Calculated properties

* Na4AgInH8 (space group Cmmm): GGA-PBE formation energy 0.13 eV atom⁻¹
* SrAu5 (space group P6/mmm): LDA V/N 20.5 A^3/atom; vs experiment: volume = 21.10 Å³/atom (diffraction)
* Cs2TaNbO6 (space group P4/mmm): RPBE (remark: doubtful) hole conductivity effective mass (directional harmonic mean) 2.181 m0
* Pt3Ni3GeSi2 (space group P-6): TPSS electronic density of states near the Fermi level (within about 0.2 eV) 0.254 states/eV per atom
* Gd2CF2 (space group P-3m1): PBEsol+U maximum spin magnetic moment on a single atom 7.012 μ_B
* ordered Si0.625Ge0.375 (space group P-43m), 1.5 GPa: GGA-PBEsol cell length a 5.481 Å, density ρ 3.614 g/cm³, avg. NN distance r_NN 2.362 Å, minimum first-shell distance around Si 2.350 Å, longest Si–neighbour distance in the first coordination sphere 2.381 Å, (V − V_0)/V_0 -1.673 %
* BaSrHf2O6 (space group P4/mmm): GGA-PBE formation energy -3.36 eV atom⁻¹
* Ag2Cu3InSn2 (space group Pm), uniaxial strain ε = +2% along [010]: GGA-PBE longest Sn–neighbour distance in the first coordination sphere 3.106 Å, average transverse strain -0.710 %
* MoReTe4 (space group P-6m2), 3 GPa: rVV10 (V − V_0)/V_0 -6.532 %
* Cs2NaFeF6 (space group Fm-3m): LDA V/N 15.2 A^3/atom; vs experiment: volume = 16.68 Å³/atom (diffraction)
* Sn2PtS5Se (space group P3m1), uniaxial strain ε = -1% along [0001]: PBE+D3(BJ) cell length a 3.664 Å, unit-cell parameter c 16.26 Å, density ρ 5.901 g/cm³, avg. NN distance r_NN 2.536 Å, minimum first-shell distance around Sn 2.577 Å, longest Sn–neighbour distance in the first coordination sphere 2.675 Å
* La2RuAlO6 (space group P4/mmm), 3 GPa: LDA electronic density of states near the Fermi level (within about 0.2 eV) 0.345 states/eV per atom